Q: What does LAK give for tantalum diarsenide (space group P6222) (pressurized to 10 GPa)?
A: The cell volume per atom is 16.1 Å3/atom.

Q: What does LDA give for B2NP (space group R3m)?
A: The cell volume per atom is 8.5 Å3/atom.

Q: What does MACE-MPA-0 (machine-learned potential) give for half-Heusler RuNbSb (space group F-43m) (-3.6% biaxial strain parallel to (001))?
A: The cell volume per atom is 19.0 Å3/atom.

Q: What does BEEF-vdW give for Ga5N2P3 (space group R3m)?
A: The cell volume per atom is 17.3 Å3/atom.

Task: estimate the HSE06 result for HfCaN2 (space group P4/nmm).
Answer: cell volume per atom 15.7 Å3/atom

Q: What does PBEsol give for ordered GeS0.4Se0.4Te0.2 (space group R3m)?
A: The cell volume per atom is 21.6 Å3/atom.

Q: What does PET-OMat-S (machine-learned potential) give for Ca2C (space group Fm-3m)?
A: The cell volume per atom is 20.5 Å3/atom.

Q: What does r2SCAN+D3(BJ) give for KB3S5 (space group P1) (+2.4% uniaxial strain along [010])?
A: The cell volume per atom is 20.3 Å3/atom.

Q: What does AM05 give for Zr3NbC2N2 (space group Cmmm)?
A: The cell volume per atom is 11.8 Å3/atom.

Task: estimate the PBEsol result for Ti6BSi2 (space group P-62m).
Answer: cell volume per atom 14.3 Å3/atom
Measurements on Ti6BSi2 (P-62m) find a volume of 14.86 Å³/atom (diffraction).

Q: What does PBE0 give for ordered Zn0.25Cd0.25Hg0.5Se0.25Te0.75 (space group Pmm2)?
A: The cell volume per atom is 31.9 Å3/atom.

Task: estimate the PBEsol result for InLaN (space group P4/nmm).
Answer: cell volume per atom 24.9 Å3/atom

Task: estimate the PBEsol result for MoLuO4Br (space group P-1).
Answer: cell volume per atom 17.0 Å3/atom

Task: estimate the HSE06 result for OsSi2 (space group Fm-3m).
Answer: cell volume per atom 15.1 Å3/atom

Task: estimate the r2SCAN result for barium zinc oxide (space group P3121) (uniaxial strain ε = -1.2% along [0001]).
Answer: cell volume per atom 16.7 Å3/atom
Experiment gives unstrained BaZnO2 (P3121) a volume of 17.00 Å³/atom (diffraction).

Q: What does MACE-MPA-0 (machine-learned potential) give for CoSr2BaSi2O8 (space group P-3m1)?
A: The cell volume per atom is 13.7 Å3/atom.

Q: What does MS-PBEl give for IrKRb2Br6 (space group Fm-3m)?
A: The cell volume per atom is 36.8 Å3/atom.

Task: estimate the SG4 result for AlZn3Sc2 (space group Cm).
Answer: cell volume per atom 17.2 Å3/atom

Task: estimate the HSE06 result for ordered In0.5Ga0.5As0.5P0.5 (space group P-4m2) (uniaxial strain ε = +1.5% along [001]).
Answer: cell volume per atom 24.4 Å3/atom

Q: What does LDA give for Cu2MgSiS4 (space group I-42m)?
A: The cell volume per atom is 17.8 Å3/atom.
As measured, Cu2MgSiS4 (Pmn21) has a volume of 18.83 Å³/atom (293 K, diffraction).

Q: What does PET-MAD-S 1.6 (machine-learned potential) give for PtNb3Ta (space group Cmmm)?
A: The cell volume per atom is 17.5 Å3/atom.

Task: estimate the r2SCAN+rVV10 result for B2NSb (space group R3m).
Answer: cell volume per atom 12.2 Å3/atom

Q: What does r2SCAN give for Sc3Na2KSe6 (space group Cm)?
A: The cell volume per atom is 24.5 Å3/atom.

Task: estimate the PBEsol result for Cd2Ca3Se4Te (space group Cm).
Answer: cell volume per atom 25.5 Å3/atom